Measurements on unstrained SnSe2 (P-3m1) find a volume of 25.64 Å³/atom (diffraction). With SevenNet-0+D3(BJ) (machine-learned potential), we obtain for 1T-SnSe2 [P-3m1] (-1.5% uniaxial strain along [1-100]) a volume of 24.8 Å³/atom.
With PBEsol, we obtain for the thallium yttrium sulfide TlYS$_2$ [No. 166] a volume of 25.0 Å³/atom.
Calculations on InScNAs [No. 156] (lattice fixed to that of InGaNAs) with PBEsol yield a density of states within about 0.2 eV of the Fermi level of 0.377 states/eV per atom.
Calculations on In$_3$SbTe$_6$ [No. 160] (lattice fixed to that of Bi$_3$SbTe$_6$) with r²SCAN+D3(BJ) yield a density of states within about 0.2 eV of the Fermi level of 0.226 states/eV per atom.
With PBE, we obtain for the lithium scandium iron oxide LiScFe$_2$O$_4$ [No. 123] a magnetic moment of 0.70 μB/atom.
Calculations on intermetallic CsK [No. 221] with LAK yield a theoretical band gap of 0.00 eV.
With PBEsol, we obtain for ZrVRuSi2 [I-4m2] a volume of 15.1 Å³/atom.
Calculations on Tl12NFBr8 [P4/m] (+1.5% shear strain between [001] and [100]) with PBE yield a hole mass (harmonic mean over directions) of 0.450 m_e, an energy relative to the unstrained cell of 0.186 meV/atom and a shear stress of 0.092 GPa.